Relaxed structures from a DFT study of Au on Mo's site in MoO3 (Pnma)

They can include metastable forms and reference structures, such as a clean host or a free molecule. Learned potentials proposed many of the starting structures, and made any amorphous part.

A periodic cell (AuMo63O192, charge -4, atomic moments summing to 1 μB), relaxed in r2SCAN+rVV10:
256
Lattice="0 0 -15.6142 13.7642 0 -7.8071 0 -14.7136 -7.8071" pbc="T T T"
Mo 12.309 -11.967 -27.631
O 10.648 -11.955 -27.466
O 8.105 -13.818 -27.445
O 12.796 -13.801 -27.335
O 12.806 -10.111 -27.323
Mo 8.306 -13.797 -25.711
O 5.973 -13.892 -25.451
O 9.963 -13.873 -25.527
O 12.499 -11.951 -25.461
O 9.893 -10.073 -25.494
O 12.489 -8.269 -25.459
O 7.902 -11.996 -25.39
Mo 4.852 -12.476 -24.637
O 3.873 -13.591 -23.795
Mo 12.295 -11.964 -23.737
Mo 12.28 -8.282 -23.733
Mo 12.278 -4.612 -23.748
O 10.636 -11.971 -23.562
O 10.617 -4.624 -23.578
O 8.079 -13.811 -23.515
O 8.103 -10.108 -23.479
O 10.622 -8.269 -23.55
O 8.133 -6.427 -23.503
O 12.81 -13.799 -23.444
O 12.8 -10.118 -23.434
O 12.81 -6.452 -23.42
O 12.793 -2.818 -23.424
Au 1.495 -13.807 -23.212
O 5.681 -11.717 -23.229
Mo 8.312 -13.791 -21.792
Mo 8.327 -10.112 -21.766
Mo 8.341 -6.44 -21.779
Mo 8.341 -2.772 -21.793
O 9.971 -13.802 -21.628
O 12.526 -11.965 -21.556
O 9.987 -10.13 -21.599
O 12.497 -8.285 -21.556
O 9.998 -6.427 -21.594
O 12.49 -4.62 -21.556
O 9.996 -2.793 -21.615
O 12.553 -0.931 -21.559
O 5.977 -13.799 -21.512
O 7.805 -11.961 -21.466
O 7.828 -8.267 -21.455
O 5.997 -6.415 -21.471
O 7.807 -4.598 -21.475
O 3.765 -12.007 -21.31
O 1.147 -10.051 -21.333
O 5.981 -10.082 -21.338
O 3.762 -8.261 -21.308
O 1.356 -13.801 -21.168
Mo 5.425 -11.943 -21.198
Mo 5.422 -8.259 -21.186
Mo 12.32 -11.964 -19.828
Mo 12.288 -8.277 -19.83
Mo 12.293 -4.596 -19.831
Mo 12.323 -0.92 -19.834
O 10.661 -11.985 -19.653
O 10.627 -8.289 -19.658
O 10.661 -0.946 -19.69
O 8.112 -13.807 -19.606
O 8.118 -10.122 -19.588
O 8.118 -6.43 -19.596
O 10.634 -4.587 -19.643
O 8.132 -2.774 -19.616
O 12.867 -13.797 -19.524
O 5.691 -11.991 -19.456
O 12.829 -10.122 -19.53
O 0.854 -8.251 -19.506
O 12.8 -6.443 -19.529
O 12.831 -2.774 -19.523
Mo 1.545 -13.801 -19.371
O 0.895 -11.911 -19.432
O 3.089 -10.122 -19.393
O 5.668 -8.201 -19.441
O 3.071 -6.438 -19.373
O 5.662 -4.601 -19.449
O 3.212 -13.811 -19.267
Mo 1.428 -10.118 -19.227
Mo 1.41 -6.443 -19.219
Mo 8.324 -13.806 -17.878
Mo 8.338 -10.12 -17.865
Mo 8.346 -6.441 -17.872
Mo 8.342 -2.765 -17.888
O 9.981 -13.811 -17.693
O 12.538 -11.938 -17.658
O 9.997 -10.105 -17.711
O 12.491 -8.264 -17.662
O 10.004 -6.442 -17.709
O 12.507 -4.608 -17.65
O 9.998 -2.751 -17.7
O 12.498 -0.94 -17.654
O 5.96 -13.82 -17.589
O 7.816 -11.965 -17.574
O 5.98 -10.117 -17.615
O 7.812 -8.278 -17.57
O 5.98 -6.436 -17.565
O 7.822 -4.61 -17.566
O 6.025 -2.806 -17.608
O 7.787 -0.953 -17.585
O 1.166 -13.801 -17.52
O 1.208 -10.032 -17.486
O 1.183 -6.428 -17.492
O 1.234 -2.813 -17.529
O 3.798 -1.082 -17.5
O 3.777 -11.908 -17.447
O 3.774 -8.293 -17.448
O 3.783 -4.595 -17.443
Mo 5.435 -11.969 -17.313
Mo 5.433 -8.294 -17.303
Mo 5.44 -4.622 -17.277
Mo 5.451 -0.996 -17.285
Mo 12.294 -11.953 -15.929
Mo 12.273 -8.271 -15.932
Mo 12.295 -4.6 -15.924
Mo 12.31 -0.923 -15.928
O 10.633 -11.84 -15.766
O 10.612 -8.251 -15.754
O 8.088 -13.811 -15.714
O 12.558 -13.8 -15.658
O 0.889 -11.926 -15.672
O 8.097 -10.115 -15.701
O 8.113 -6.437 -15.701
O 10.634 -4.593 -15.747
O 8.111 -2.763 -15.702
O 10.653 -0.933 -15.731
O 3.14 -13.803 -15.597
O 5.685 -11.957 -15.596
O 12.777 -10.067 -15.615
O 0.858 -8.265 -15.618
O 5.671 -8.28 -15.578
O 12.813 -6.428 -15.612
O 0.85 -4.63 -15.625
O 12.827 -2.768 -15.621
O 0.805 -1.078 -15.62
O 5.681 -1.009 -15.552
Mo 1.475 -13.798 -15.506
O 3.082 -10.102 -15.472
O 3.067 -6.434 -15.504
O 5.658 -4.588 -15.548
O 3.072 -2.753 -15.465
Mo 1.419 -10.116 -15.35
Mo 1.408 -6.439 -15.316
Mo 1.407 -2.775 -15.281
Mo 8.325 -13.803 -13.987
Mo 8.308 -10.117 -13.969
Mo 8.325 -6.432 -13.971
Mo 8.32 -2.753 -13.976
O 9.986 -13.794 -13.844
O 9.963 -10.103 -13.788
O 9.982 -6.432 -13.799
O 12.516 -4.595 -13.751
O 9.977 -2.751 -13.799
O 1.232 -13.799 -13.743
O 5.981 -13.82 -13.702
O 7.797 -11.963 -13.688
O 12.528 -11.954 -13.744
O 5.963 -10.102 -13.684
O 7.791 -8.271 -13.676
O 12.491 -8.26 -13.745
O 5.986 -6.428 -13.701
O 7.793 -4.592 -13.681
O 5.95 -2.766 -13.66
O 7.784 -0.923 -13.671
O 12.55 -0.919 -13.748
O 3.764 -11.964 -13.563
O 1.147 -10.103 -13.627
O 3.784 -8.234 -13.572
O 1.207 -6.44 -13.585
O 3.763 -0.854 -13.591
O 3.772 -4.629 -13.531
O 1.198 -2.831 -13.536
Mo 5.426 -11.958 -13.363
Mo 5.438 -8.271 -13.371
Mo 5.43 -4.604 -13.371
Mo 5.418 -0.909 -13.401
Mo 12.284 -8.284 -12.02
Mo 12.295 -4.602 -12.024
Mo 12.327 -0.919 -12.023
O 10.634 -4.588 -11.87
O 10.666 -0.905 -11.865
O 0.92 -11.954 -11.754
O 8.053 -10.127 -11.822
O 10.624 -8.278 -11.848
O 8.098 -6.422 -11.817
O 8.088 -2.765 -11.812
O 3.147 -13.803 -11.656
O 5.637 -11.995 -11.683
O 3.053 -10.002 -11.72
O 0.833 -8.261 -11.74
O 5.641 -8.238 -11.652
O 12.806 -6.434 -11.724
O 0.865 -4.631 -11.705
O 12.841 -2.759 -11.727
O 5.627 -0.925 -11.67
O 3.072 -6.466 -11.562
O 5.658 -4.619 -11.646
O 3.105 -2.761 -11.59
O 0.901 -0.978 -11.626
Mo 1.484 -13.791 -11.489
Mo 1.418 -10.096 -11.445
Mo 1.412 -6.444 -11.407
Mo 1.444 -2.768 -11.418
Mo 8.231 -10.164 -10.086
Mo 8.327 -6.455 -10.086
Mo 8.321 -2.778 -10.085
O 9.987 -6.427 -9.921
O 12.501 -4.615 -9.864
O 9.98 -2.779 -9.937
O 12.538 -0.948 -9.856
O 1.317 -13.795 -9.764
O 3.688 -11.544 -9.806
O 7.823 -8.244 -9.773
O 7.796 -4.599 -9.769
O 5.987 -2.779 -9.789
O 7.796 -0.933 -9.78
O 1.257 -10.056 -9.717
O 6.069 -10.042 -9.736
O 1.186 -6.453 -9.681
O 5.99 -6.441 -9.741
O 1.229 -2.853 -9.678
O 3.816 -8.406 -9.606
O 3.792 -4.64 -9.632
O 3.785 -1 -9.624
Mo 5.45 -4.653 -9.459
Mo 5.442 -0.959 -9.481
Mo 5.478 -8.379 -9.415
Mo 12.3 -0.934 -8.126
O 10.64 -1.054 -7.958
O 8.123 -2.768 -7.906
O 0.898 -0.961 -7.861
O 0.802 -11.809 -7.807
O 0.85 -8.253 -7.814
O 0.875 -4.619 -7.803
O 5.68 -0.952 -7.755
O 5.684 -8.271 -7.652
O 3.075 -6.463 -7.679
O 5.668 -4.592 -7.729
O 3.098 -2.784 -7.674
O 3.065 -10.152 -7.576
Mo 1.399 -10.113 -7.461
Mo 1.416 -6.453 -7.504
Mo 1.435 -2.771 -7.538
O 5.991 -2.769 -5.881
O 7.819 -0.934 -5.879
O 1.203 -6.446 -5.773
O 1.192 -2.775 -5.808
O 3.785 -0.923 -5.758
O 3.787 -4.615 -5.736
Mo 5.444 -4.596 -5.567
Mo 5.442 -0.921 -5.587
O 0.868 -4.611 -3.933
O 5.666 -0.976 -3.864
O 0.925 -0.924 -3.944
O 3.09 -2.803 -3.83
Mo 1.434 -2.773 -3.635

A periodic cell (AuMo63O192, charge -5), relaxed in r2SCAN+rVV10:
256
Lattice="0 0 -15.6142 13.7642 0 -7.8071 0 -14.7136 -7.8071" pbc="T T T"
Mo 12.315 -11.962 -27.638
O 10.648 -11.941 -27.507
O 8.126 -13.759 -27.449
O 12.785 -13.795 -27.322
O 12.809 -10.102 -27.32
Mo 8.308 -13.785 -25.713
Mo 8.35 -10.099 -25.702
O 6.054 -13.666 -25.473
O 9.965 -13.718 -25.507
O 12.479 -11.941 -25.455
O 10.007 -10.099 -25.517
O 12.482 -8.262 -25.469
O 7.826 -11.902 -25.384
O 3.839 -14.068 -24.206
Mo 12.255 -4.611 -23.756
Mo 12.293 -11.955 -23.731
Mo 12.281 -8.277 -23.742
O 10.619 -8.28 -23.557
O 10.591 -4.631 -23.568
O 8.093 -13.771 -23.515
O 10.634 -11.931 -23.535
O 8.126 -10.091 -23.507
O 8.107 -6.429 -23.51
O 12.762 -2.836 -23.451
O 12.775 -13.796 -23.438
O 12.812 -10.105 -23.444
O 12.793 -6.457 -23.418
O 5.653 -11.885 -23.339
Au 2.404 -13.84 -22.818
Mo 8.316 -13.794 -21.795
Mo 8.331 -10.111 -21.781
Mo 8.322 -6.434 -21.781
Mo 8.305 -2.748 -21.774
O 9.974 -13.793 -21.62
O 12.529 -11.934 -21.568
O 9.986 -10.11 -21.6
O 12.498 -8.29 -21.565
O 9.978 -6.436 -21.611
O 12.468 -4.619 -21.56
O 9.959 -2.76 -21.61
O 5.976 -13.782 -21.511
O 7.801 -11.944 -21.483
O 5.974 -10.097 -21.466
O 7.8 -8.27 -21.482
O 5.981 -6.437 -21.508
O 7.781 -4.591 -21.488
O 12.547 -0.939 -21.536
O 3.781 -11.971 -21.327
O 1.175 -10.068 -21.336
O 3.774 -8.258 -21.339
O 1.274 -13.762 -21.15
Mo 5.444 -11.954 -21.192
Mo 5.43 -8.268 -21.181
Mo 12.32 -11.957 -19.84
Mo 12.285 -8.279 -19.839
Mo 12.268 -4.598 -19.836
Mo 12.3 -0.916 -19.824
O 10.659 -11.961 -19.667
O 10.622 -8.292 -19.675
O 10.606 -4.604 -19.663
O 10.634 -0.917 -19.675
O 8.11 -13.781 -19.606
O 12.831 -13.8 -19.589
O 8.098 -10.107 -19.611
O 8.095 -6.439 -19.626
O 8.064 -2.751 -19.626
O 5.684 -11.945 -19.46
O 12.828 -10.116 -19.537
O 5.662 -8.252 -19.455
O 0.847 -8.245 -19.524
O 12.792 -6.448 -19.548
O 5.64 -4.632 -19.46
O 12.781 -2.779 -19.504
Mo 1.51 -13.794 -19.374
O 0.883 -11.901 -19.398
O 3.098 -10.111 -19.396
O 3.058 -6.41 -19.383
O 3.179 -13.788 -19.281
Mo 1.433 -10.108 -19.244
Mo 1.395 -6.436 -19.232
Mo 8.325 -13.782 -17.877
Mo 8.327 -10.101 -17.883
Mo 8.324 -6.421 -17.895
Mo 8.254 -2.714 -17.891
O 9.98 -13.781 -17.695
O 12.584 -11.963 -17.699
O 9.985 -10.112 -17.727
O 12.491 -8.258 -17.684
O 9.982 -6.448 -17.73
O 12.473 -4.636 -17.664
O 9.915 -2.797 -17.692
O 12.483 -0.93 -17.652
O 5.959 -13.774 -17.59
O 7.802 -11.945 -17.575
O 5.984 -10.095 -17.585
O 7.801 -8.274 -17.579
O 5.995 -6.43 -17.56
O 7.822 -4.623 -17.581
O 1.242 -2.84 -17.556
O 3.688 -1.623 -17.566
O 7.9 -0.88 -17.596
O 1.126 -13.793 -17.489
O 1.214 -10.005 -17.5
O 1.17 -6.427 -17.504
O 6.077 -2.81 -17.541
O 3.788 -11.884 -17.448
O 3.793 -8.232 -17.443
O 3.827 -4.471 -17.423
Mo 5.442 -11.922 -17.293
Mo 5.45 -8.222 -17.272
Mo 5.485 -4.496 -17.232
Mo 4.898 -0.58 -17.075
Mo 12.421 -11.99 -15.96
Mo 12.278 -8.283 -15.953
Mo 12.27 -4.614 -15.938
Mo 12.279 -0.921 -15.93
O 10.614 -8.27 -15.774
O 10.609 -4.621 -15.754
O 10.617 -0.919 -15.758
O 8.08 -13.795 -15.71
O 0.883 -11.907 -15.671
O 10.756 -11.875 -15.744
O 8.116 -10.104 -15.714
O 8.127 -6.444 -15.701
O 8.113 -2.764 -15.684
O 12.78 -2.778 -15.651
O 3.138 -13.794 -15.614
O 12.716 -13.802 -15.645
O 5.672 -11.942 -15.56
O 12.803 -10.058 -15.642
O 0.854 -8.254 -15.63
O 12.798 -6.438 -15.615
O 0.816 -4.638 -15.633
O 0.781 -1.092 -15.631
Mo 1.468 -13.8 -15.546
O 3.088 -10.096 -15.498
O 5.669 -8.267 -15.541
O 3.059 -6.405 -15.51
O 5.688 -4.614 -15.476
O 5.625 -1.067 -15.502
Mo 1.423 -10.104 -15.365
O 3.019 -2.745 -15.358
Mo 1.399 -6.42 -15.325
Mo 1.346 -2.752 -15.269
Mo 8.327 -13.789 -13.983
Mo 8.343 -10.107 -13.986
Mo 8.34 -6.437 -13.977
Mo 8.331 -2.763 -13.968
O 9.985 -13.804 -13.851
O 1.202 -13.803 -13.785
O 9.997 -10.101 -13.822
O 12.478 -8.275 -13.757
O 9.996 -6.451 -13.799
O 12.47 -4.605 -13.76
O 9.989 -2.751 -13.796
O 12.499 -0.95 -13.767
O 5.971 -13.786 -13.664
O 7.812 -11.945 -13.696
O 12.572 -11.944 -13.734
O 5.98 -10.101 -13.707
O 7.811 -8.276 -13.673
O 6.001 -6.455 -13.661
O 7.83 -4.606 -13.656
O 7.803 -0.916 -13.678
O 3.776 -11.958 -13.553
O 1.181 -10.074 -13.636
O 1.199 -6.439 -13.592
O 5.984 -2.788 -13.601
O 3.786 -8.246 -13.549
O 3.77 -4.63 -13.505
O 1.086 -2.829 -13.514
O 3.767 -0.894 -13.511
Mo 5.434 -11.946 -13.398
Mo 5.441 -8.277 -13.378
Mo 5.427 -4.613 -13.383
Mo 5.434 -0.934 -13.416
Mo 12.274 -8.291 -12.034
Mo 12.261 -4.615 -12.035
Mo 12.307 -0.925 -12.037
O 10.612 -8.29 -11.855
O 10.598 -4.601 -11.86
O 0.921 -11.939 -11.808
O 8.133 -10.094 -11.818
O 0.851 -8.27 -11.751
O 8.113 -6.435 -11.795
O 8.116 -2.75 -11.788
O 10.647 -0.907 -11.847
O 5.684 -11.874 -11.686
O 3.085 -10.067 -11.661
O 12.778 -6.446 -11.739
O 0.839 -4.64 -11.709
O 12.799 -2.777 -11.732
O 5.694 -0.893 -11.676
O 3.155 -13.854 -11.613
O 5.662 -8.278 -11.646
O 3.067 -6.446 -11.571
O 5.676 -4.641 -11.64
O 3.077 -2.768 -11.608
O 0.88 -0.969 -11.613
Mo 1.47 -13.815 -11.539
Mo 1.427 -10.117 -11.46
Mo 1.403 -6.446 -11.424
Mo 1.415 -2.77 -11.448
Mo 8.341 -6.428 -10.07
Mo 8.331 -2.751 -10.063
O 1.187 -13.814 -9.881
O 9.998 -6.435 -9.908
O 12.462 -4.641 -9.874
O 9.987 -2.755 -9.893
O 12.569 -0.927 -9.893
O 6.049 -10.072 -9.782
O 7.819 -8.253 -9.764
O 5.974 -6.433 -9.76
O 7.81 -4.591 -9.76
O 5.983 -2.757 -9.806
O 7.803 -0.909 -9.77
O 3.832 -11.775 -9.735
O 1.23 -10.073 -9.74
O 1.174 -6.462 -9.699
O 1.198 -2.867 -9.702
O 3.782 -0.971 -9.655
O 3.793 -8.306 -9.636
O 3.779 -4.587 -9.642
Mo 5.471 -11.908 -9.469
Mo 5.447 -8.27 -9.467
Mo 5.436 -4.584 -9.489
Mo 5.437 -0.909 -9.491
Mo 12.404 -0.899 -8.155
O 8.081 -2.738 -7.891
O 0.869 -0.972 -7.874
O 10.737 -0.999 -7.939
O 0.808 -11.817 -7.821
O 0.843 -8.254 -7.822
O 0.837 -4.634 -7.836
O 5.669 -4.568 -7.759
O 5.663 -0.919 -7.771
O 3.054 -10.169 -7.669
O 5.663 -8.277 -7.736
O 3.057 -6.457 -7.707
O 3.066 -2.784 -7.673
Mo 1.398 -2.78 -7.569
Mo 1.383 -10.158 -7.481
Mo 1.395 -6.464 -7.518
O 1.109 -2.816 -5.852
O 1.197 -6.443 -5.785
O 3.782 -4.65 -5.768
O 5.947 -2.741 -5.823
O 3.777 -0.902 -5.773
O 7.774 -0.908 -5.848
Mo 5.432 -4.6 -5.565
Mo 5.416 -0.904 -5.485
O 0.799 -4.632 -3.953
O 3.017 -2.878 -3.975
O 0.882 -0.96 -4.01
O 5.519 -0.848 -3.761
Mo 1.381 -2.79 -3.669

A periodic cell (AuMo31O96, charge -1), relaxed in r2SCAN+rVV10 with forces of up to 0.79 eV/Å left:
128
Lattice="0 7.3568 -7.8071 0 -7.3568 -7.8071 -13.7642 0 0" pbc="T T T"
O -9.838 0.992 -14.124
Mo -5.498 0.913 -13.982
O -11.252 0.989 -13.923
O -1.196 -0.903 -13.773
O -3.832 0.905 -13.81
O -5.959 -0.948 -13.668
O -7.677 0.89 -13.615
O -10.058 -1.39 -13.423
Mo -8.46 -0.911 -13.38
Mo -1.426 -0.904 -12.046
Mo -1.428 2.753 -12.047
O -3.081 -0.863 -11.879
O -3.081 2.704 -11.882
O -5.708 -2.782 -11.783
O -12.763 -0.86 -11.822
O -5.653 0.908 -11.782
O -0.812 0.926 -11.772
O -12.762 2.715 -11.808
O -0.919 -2.726 -11.745
O -8.159 -0.914 -11.656
O -8.214 2.694 -11.689
O -10.644 -2.891 -11.453
O -10.605 0.914 -11.462
Mo -12.3 -2.759 -11.443
Mo -12.269 0.925 -11.345
Mo -5.46 -2.763 -10.064
Mo -5.473 0.915 -10.063
Mo -5.466 4.589 -10.069
O -1.226 -4.558 -9.857
O -3.801 -2.736 -9.934
O -1.204 -0.883 -9.868
O -3.816 0.923 -9.865
O -1.203 2.74 -9.867
O -3.806 4.562 -9.944
O -7.875 -2.788 -9.758
O -6.015 -0.932 -9.774
O -7.825 0.91 -9.775
O -6.026 2.757 -9.78
O -7.884 4.605 -9.775
O -5.995 -4.602 -9.749
O -12.622 -2.663 -9.738
O -12.634 4.528 -9.727
O -10.025 -0.895 -9.629
O -12.549 0.922 -9.648
O -10.033 2.724 -9.626
O -10.032 -4.761 -9.544
Mo -8.366 -0.925 -9.475
Mo -8.373 2.749 -9.483
Mo -8.369 -4.619 -9.438
Mo -1.457 -4.59 -8.126
Mo -1.439 -0.917 -8.137
Mo -1.434 2.774 -8.136
Mo -1.456 6.444 -8.124
O -3.111 -4.479 -7.959
O -3.097 -0.945 -7.975
O -3.092 2.798 -7.971
O -3.11 6.323 -7.967
O -5.698 -6.45 -7.907
Au -12.056 -6.409 -7.901
O -5.687 -2.755 -7.902
O -5.71 0.91 -7.889
O -5.679 4.573 -7.904
O -1.132 -6.429 -7.845
O -12.811 -4.503 -7.837
O -10.667 -2.716 -7.783
O -0.889 -2.732 -7.811
O -12.886 -0.876 -7.808
O -8.13 -0.926 -7.753
O -0.94 0.928 -7.806
O -12.88 2.732 -7.809
O -8.131 2.75 -7.762
O -10.657 4.562 -7.78
O -0.881 4.59 -7.807
O -12.785 6.373 -7.815
O -8.15 -4.604 -7.703
O -8.133 6.419 -7.717
O -10.68 0.922 -7.641
Mo -12.315 -2.744 -7.515
Mo -12.338 0.93 -7.491
Mo -12.304 4.61 -7.515
Mo -5.492 -2.784 -6.168
Mo -5.485 0.906 -6.164
Mo -5.478 4.597 -6.17
O -1.194 -4.598 -5.966
O -3.835 -2.738 -5.966
O -3.824 0.906 -5.999
O -3.82 4.571 -5.97
O -5.952 -4.599 -5.865
O -6.024 -0.923 -5.852
O -1.255 -0.915 -5.934
O -6.013 2.741 -5.855
O -1.246 2.767 -5.933
O -7.773 4.593 -5.85
O -7.798 -2.784 -5.849
O -12.487 -2.694 -5.768
O -12.584 0.927 -5.752
O -7.827 0.91 -5.849
O -12.476 4.547 -5.767
O -9.988 -0.966 -5.741
O -9.984 2.785 -5.744
Mo -8.571 -4.647 -5.597
O -10.125 -4.044 -5.585
Mo -8.333 -0.967 -5.543
Mo -8.329 2.765 -5.542
Mo -1.47 -0.922 -4.209
Mo -1.469 2.772 -4.209
O -5.722 -2.758 -3.98
O -3.125 -0.932 -4.031
O -5.683 0.912 -3.969
O -3.125 2.774 -4.039
O -0.922 -2.779 -3.937
O -12.889 -0.921 -3.916
O -0.963 0.926 -3.923
O -12.881 2.771 -3.909
O -8.157 -0.914 -3.803
O -10.687 0.919 -3.778
O -8.156 2.739 -3.803
Mo -12.349 0.924 -3.693
Mo -12.308 -2.743 -3.626
O -10.654 -2.597 -3.621
Mo -5.453 0.914 -2.244
O -3.794 0.917 -2.078
O -1.218 -0.944 -2.047
O -12.692 0.918 -1.969
O -5.996 -0.93 -1.948
O -7.789 0.915 -1.926
O -10.033 -0.754 -1.728
Mo -8.371 -0.912 -1.637

A periodic cell (AuMo31O96, charge +1, atomic moments summing to 1.7 μB), relaxed in r2SCAN+rVV10 with forces of up to 0.42 eV/Å left:
128
Lattice="0 7.3568 -7.8071 0 -7.3568 -7.8071 -13.7642 0 0" pbc="T T T"
Mo -5.424 0.916 -13.959
O -3.765 0.915 -13.804
O -1.227 -0.941 -13.658
O -7.751 0.914 -13.664
O -5.964 -0.926 -13.65
O -9.973 -0.818 -13.621
Mo -8.317 -0.916 -13.383
O -12.866 0.905 -13.387
Mo -1.472 -0.937 -11.932
Mo -1.473 2.766 -11.933
O -5.674 -2.766 -11.779
O -3.129 -0.934 -11.802
O -5.634 0.92 -11.781
O -3.13 2.766 -11.802
O -8.138 -0.93 -11.656
Mo -12.317 0.917 -11.652
O -10.662 0.918 -11.726
O -8.139 2.76 -11.658
O -0.918 -2.777 -11.64
O -12.83 -0.955 -11.579
O -0.951 0.916 -11.622
O -12.826 2.785 -11.59
O -10.638 -2.758 -11.532
Mo -12.29 -2.777 -11.333
Mo -5.431 -2.757 -10.055
Mo -5.423 0.917 -10.053
Mo -5.431 4.589 -10.055
O -3.774 -2.748 -9.903
O -3.768 0.914 -9.867
O -3.774 4.58 -9.904
O -5.962 -4.601 -9.75
O -1.209 -4.604 -9.764
O -7.789 -2.757 -9.761
O -5.971 -0.919 -9.76
O -1.225 -0.945 -9.779
O -7.795 0.916 -9.784
O -5.97 2.751 -9.751
O -1.223 2.775 -9.778
O -7.792 4.587 -9.762
O -12.529 0.915 -9.737
O -9.969 -4.582 -9.606
O -12.499 -2.813 -9.605
O -9.983 -0.912 -9.637
O -9.984 2.74 -9.636
O -12.503 4.631 -9.606
Mo -8.305 -4.597 -9.469
Mo -8.324 -0.92 -9.464
Mo -8.325 2.749 -9.464
Mo -1.479 -4.595 -8.036
Mo -1.453 -0.938 -8.044
Mo -1.454 2.765 -8.044
Mo -1.479 6.423 -8.036
O -5.663 -6.445 -7.875
O -3.134 -4.484 -7.914
O -5.642 -2.753 -7.875
O -3.109 -0.945 -7.891
Mo -12.279 0.912 -7.95
O -5.662 0.911 -7.874
O -3.109 2.774 -7.891
O -5.641 4.593 -7.875
O -3.134 6.315 -7.911
O -12.821 -0.909 -7.79
O -10.63 0.911 -7.775
O -0.919 0.914 -7.8
O -12.821 2.734 -7.782
O -1.158 -6.443 -7.742
O -8.066 -4.621 -7.748
O -12.816 -4.538 -7.654
O -0.886 -2.75 -7.727
O -8.101 -0.912 -7.741
O -8.102 2.743 -7.74
O -0.887 4.578 -7.729
O -12.816 6.365 -7.674
O -8.065 6.451 -7.749
O -10.613 -2.76 -7.592
O -10.614 4.583 -7.596
Au -12.264 -6.446 -7.382
Mo -12.269 -2.76 -7.408
Mo -12.27 4.585 -7.411
Mo -5.431 -2.758 -6.146
Mo -5.433 0.916 -6.149
Mo -5.431 4.59 -6.146
O -3.778 -2.747 -5.952
O -3.776 0.916 -5.983
O -3.778 4.575 -5.953
O -5.966 -4.599 -5.851
O -1.229 -4.587 -5.853
O -7.815 -2.769 -5.877
O -1.22 -0.91 -5.862
O -12.57 0.907 -5.941
O -7.796 0.914 -5.852
O -1.223 2.742 -5.865
O -5.977 2.754 -5.851
O -7.815 4.6 -5.878
O -9.972 -4.712 -5.818
O -5.976 -0.923 -5.842
O -12.504 -2.686 -5.676
O -9.984 -0.909 -5.736
O -9.983 2.736 -5.74
O -12.506 4.531 -5.68
Mo -8.316 -4.612 -5.578
Mo -8.326 -0.925 -5.562
Mo -8.326 2.754 -5.564
Mo -12.341 0.916 -4.217
Mo -1.468 -0.93 -4.135
Mo -1.468 2.758 -4.136
O -5.675 -2.767 -3.971
O -3.123 -0.907 -3.987
O -5.637 0.919 -3.968
O -3.123 2.736 -3.986
O -10.702 0.919 -3.927
O -0.893 0.915 -3.874
O -12.84 2.726 -3.862
O -0.917 -2.752 -3.834
O -12.839 -0.891 -3.843
O -8.108 -0.934 -3.835
O -8.108 2.766 -3.838
O -10.636 -2.764 -3.719
Mo -12.288 -2.746 -3.526
Mo -5.423 0.917 -2.241
O -5.964 -0.924 -1.951
O -1.212 -0.922 -1.958
O -12.739 0.936 -2.047
O -7.799 0.916 -1.979
O -3.769 0.912 -2.046
O -9.97 -0.936 -1.799
Mo -8.306 -0.929 -1.663
O -11.617 0.918 -1.418
